First-principles data

The (110) surface of zinc-blende BiIn (d_slab = 4.8 Å) was studied in r2SCAN, where its ionization potential equals 4.59 eV.

Within HSE06, tetragonal Cs2FI in P4/mbm is found to have a theoretical band gap of 4.26 eV.

monoclinic AlGaN6Sc4 in C2/m was studied in r²SCAN+D3(BJ), where its elastic Debye temperature equals 853.1 K.

Within GFN1-xTB (tight binding), monoclinic Al6As5P in Cm is found to have a transverse speed of sound in a polycrystal of 2.853 km/s and an elastic Debye temperature of 341.1 K.

Within PBEsol, the (10-10) surface of rhombohedral PbS2Sn in R-3m (d_slab = 7.3 Å) is found to have an electron affinity of 4.30 eV.

A Bi dopant on a Ge site (BiGe) in monoclinic ordered Ge0.5Si0.5O2 in P21/c (substitution level 1/8) was studied in HSE06, where its theoretical widest gap near the Fermi level equals 1.565 eV, its theoretical gap between filled and empty levels equals 1.117 eV, its net spin moment of the cell equals 1 μB and its largest spin moment on one atom equals 0.153 μB.

Within HSE06, a (11-20) surface slab of AlSb (thickness ≈ 11 Å) is found to have an electron affinity of 3.72 eV.

Within rev-vdW-DF2, GaSb-I is found to have a bulk modulus of 44 GPa. Measurements on GaSb (F-43m) find a bulk modulus of 57 GPa (zincblende).

Within PBE, a Pb dopant on a Li site (PbLi) in tetragonal ordered Na0.5Li0.5Ba0.75Sr0.25H3 in P-4m2 (substitution level 1/4) is found to have a substitution energy of 4.25 eV.

Within revTPSS, Al2PAs in R3m is found to have a mean electron effective mass of 0.32 electron masses.

tetragonal ordered In0.5Al0.5N in I-42d was studied in PBE0, where its theoretical widest gap near the Fermi level equals 3.226 eV and its theoretical gap between filled and empty levels equals 3.226 eV. In the lab, In0.5Al0.5N (alloy, wurtzite, P63mc) shows an optical gap of 2.56 eV (film, sputtered on sapphire, degenerate n-type 10^20-10^21 cm-3, Burstein-Moss shifted).

Within MACE-MPA-0+D3(BJ) (machine-learned potential), a neutral Li antisite on the Nb site (LiNb) in spinel LiNbO4Zn (28-atom supercell, referenced to the pure elements) is found to have a formation energy of 8.22 eV.

The (010) surface of M'-O4TaY in P2/c (d_slab = 10.8 Å) was studied in PBEsol, where its theoretical band gap equals 4.13 eV. When O4TaY (P2/c) is measured, the optical gap is 5.1 eV (at an unstated temperature, from absorption and luminescence, on a powder).

Within PBE, the (110) surface of zircon GdO4V (d_slab = 5.1 Å) is found to have an electron affinity of 4.47 eV.

Within PBEsol, the (11-20) surface of WC-type NNb (d_slab = 7.3 Å) is found to have a mean distance to the nearest neighbour of 2.132 Å, a distance between the film's outermost nuclei of 5.684 Å and a shortest distance between two atoms of 2.043 Å.

An Al dopant on a Si site (AlSi) (site 1 of 2) in 4H-CSi (+1% biaxial strain in the (0001) plane, 1/16 doping) was studied in PBEsol, where its substitution energy equals 1.74 eV.

Within HSE06@PBE, a P dopant on an O site (PO) in t-O2Zr (substitution level 1/16) is found to have a theoretical widest gap near the Fermi level of 1.838 eV, a theoretical gap between filled and empty levels of 1.262 eV, a net spin moment of the cell of 1 μB and a largest spin moment on one atom of 0.222 μB. Measurements on undoped O2Zr (tetragonal, P42/nmc) find a band gap of 5.8 eV.

Within r2SCAN, a Cd dopant on a Co site (CdCo) in calcite-type CCoO3 (substitution level 1/8) (remark: not the ground state) is found to have a lattice constant a of 4.696 Å, a lattice constant c of 14.98 Å, a mean distance from the doped site to its 6 nearest neighbours of 2.263 Å and a change in volume per atom of 3.153 %.

Within r2SCAN, a neutral S vacancy (VS) in tetragonal InRbS2 in I4/mcm (32-atom supercell, referenced to the pure elements) is found to have a formation energy of 2.82 eV.

A neutral O vacancy (VO) (next to 4 Y) in cubic Mn2O7Y2 in Fd-3m (supercell of 44 atoms) was studied in PBEsol (remark: doubtful: the moment doesn't fit the electron count, so bands are partly filled on this k-mesh), where its net spin moment of the cell equals 25.78 μB and its largest spin moment on one atom equals 2.581 μB.

Within PET-MAD-S 1.6 (machine-learned potential), monoclinic C3Hf2N5Zr6 in C2 is found to have a bulk modulus of 209 GPa.

rhombohedral C2TaTi in R-3m was studied in PBE (remark: doubtful: it includes the strain energy of another functional's geometry), where its formation energy equals -0.86 eV per atom.

A neutral Ge vacancy (VGe) in phenacite-type Ge3N4 (supercell of 28 atoms) was studied in PBE, where its mean outward shift of the defect site's first shell of neighbours equals 0.025 Å and its largest shift of a host atom equals 0.354 Å.

Within PET-OMat-S (machine-learned potential), a neutral N vacancy in ScCu2N2Cl in P-6m2 (24-atom cell, from the pure elements) is found to have a formation energy of -1.29 eV.

Within PBE, the (110) surface of CsCl-type CoTi (d_slab = 8.4 Å) is found to have a surface energy of 1.83 J/m².

An In dopant on an Al site (InAl) in tetragonal AlCuNi in I4mm (substitution level 1/9) was studied in PW91 (remark: doubtful: it includes the strain energy of another functional's geometry), where its substitution energy equals 1.64 eV.

A neutral N interstitial (N_i) in hexagonal BN in P-6m2 (supercell of 36 atoms) was studied in r²SCANh, where its theoretical widest gap near the Fermi level equals 4.824 eV, its theoretical gap between filled and empty levels equals 0.000 eV, its net spin moment of the cell equals 1 μB and its largest spin moment on one atom equals 0.156 μB. Experimentally, undoped BN (P-6m2) has an optical gap of 6.04 eV (deep-UV cryogenic micro-photoluminescence of the exciton).

Within SCAN, Se substituting for Br (13-fold site) in Pb2CO3Br2 in P4/mbm (1 in 8) (remark: doubtful: it includes the strain energy of another functional's geometry) is found to have a substitution energy of 2.55 eV.

A neutral Ge vacancy (VGe) (site 2 of 2) in monoclinic ordered GeS0.5Te0.5 in Cm (36-atom supercell under -2% (100) biaxial strain ({0001} of the parent hexagonal lattice), pure-element chemical potentials) was studied in PBEsol, where its formation energy equals 0.61 eV.

The (0001) surface of Au2Ag in P-3m1 (14.1 Å film) was studied in PBEsol+D3(BJ), where its surface energy equals 1.63 J/m².

monoclinic C6Ge4SiSn in Cm was studied in PET-OMAD-S (machine-learned potential), where its bulk modulus equals 172 GPa.

A nanosheet of hexagonal SeTeW in P63mc (thickness of 2 layers) was studied in r²SCAN+rVV10 (remark: doubtful), where its electron affinity equals 3.23 eV.